Calculated properties

At the r²SCAN level, CdTlAs (space group Pnma, No. 62) shows a cell volume per atom of 25.7 Å3/atom. At the r²SCAN level, SrNd2ZnO5 (space group Pna2_1, No. 33) (treated as non-magnetic) shows a ρ of 6.55 g cm⁻³. According to r2SCAN+rVV10, Sb3S4 (space group C2/m, No. 12) has a magnetic moment of 0.00 μ_B/atom. According to r2SCAN+rVV10, TiGeNbTe4 (space group Pm) has a ρ of 6.61 g cm⁻³, a decomposition energy ΔEd (compound minus competing phases) of 92 meV per atom, a cohesive energy per atom of 4.22 eV per atom and a DOS(EF) of 0.30 per eV per atom. According to r2SCAN+U, TiV2O6 (space group Pmn21) has a ρ of 4.51 g cm⁻³ and a decomposition energy ΔEd (compound minus competing phases) of 10 meV per atom. According to PET-OMat, harmonic, on a structure that the potential relaxed and DFT didn't, Ba3RuO5 (space group Pnnm, No. 58) has a lowest Γ-point optical phonon frequency from a machine-learned potential (negative if imaginary) of 50 cm⁻¹, a MLIP highest zone-center phonon frequency without the non-analytical correction of 506 cm⁻¹, a minimum phonon frequency over cell-doubling q-points with a machine-learned interatomic potential (negative values denote imaginary frequencies) of 30 cm⁻¹, a most negative phonon frequency (MLIP, 0 if no imaginary modes) of 0 cm⁻¹, a maximum phonon frequency (machine-learning potential) of 585 cm⁻¹ and a mean phonon frequency ⟨ω⟩ (MLIP) of 233 cm⁻¹. At the r2SCAN+rVV10 level, CuPI5 (space group P1, No. 1) shows a cell volume per atom of 36.3 Å3/atom. According to r²SCAN, Heusler Co2FeSi has a calculated band gap of 0.00 eV. According to r²SCAN, CmFe3Si2 (space group P6/mmm, No. 191) has a bulk modulus K of 132 GPa. According to GGA-PBEsol, V12Cu3Ga4AlN4(0001) surface (space group R3, No. 146) has a surface energy per unit area of 2.68 J/m^2. According to r2SCAN+rVV10, MgSnO (space group C2/m, No. 12) has an E_f of -1.94 eV per atom. At the r2SCAN+U level, RuV2O6 (space group Pnnm) shows a ρ of 5.45 g cm⁻³ and a decomposition energy ΔEd (compound minus competing phases) of 26 meV per atom. According to r2SCAN+rVV10, La2FeS4 (space group Fd-3m) has a cell volume per atom of 26.6 Å3/atom. According to r²SCAN, MgAl2Se4 (space group R-3m, No. 166) has a first-stage gravimetric selenium release capacity of 60.1 %. At the HSE level, PrCuO3 (space group R-3c) shows an E_f of -1.94 eV per atom. At the r²SCAN level, Ti3W5Co2(110) surface (space group P4/mmm, No. 123) shows a work function of 4.61 eV. At the r²SCAN level, yttrium orthoborate (space group P2_1, No. 4) shows a cell volume per atom of 10.5 Å3/atom. When YBO3 (Cmcm) is measured, the volume is 10.89 Å³/atom (diffraction). According to r2SCAN+U, Mn3PdF8(02-21) surface (space group R-3, No. 148) has a surface energy per unit area of 0.63 J/m^2. According to r²SCAN, InTa3N6 (space group Pbca, No. 61) has a calculated band gap of 0.00 eV. According to r²SCAN, anatase-type zirconium oxide has an E_f of -3.69 eV per atom. In experiments on ZrO2 (phase not stated), the formation enthalpy is -1098.2 kJ/mol, or -3.794 eV/atom. At the r²SCAN level, V2Mn3Ge (space group Immm, No. 71) shows a largest atom-resolved magnetic moment of 3.21 μ_B, a magnetic polarization J of 0.71 T and a Fermi-level spin polarization magnitude of 71 %. According to r2SCAN+U+rVV10, Cr2(CO3)3 (space group P-3c1, No. 165) has a cell volume per atom of 9.7 Å3/atom. According to r2SCAN+rVV10, BiInTe3(101) surface (space group P2_1/m, No. 11) has an ionisation energy of 5.02 eV. At the r²SCAN level, the (0001) surface of LiCo3Ni4H2 (space group P-3m1) shows a work function of 3.16 eV.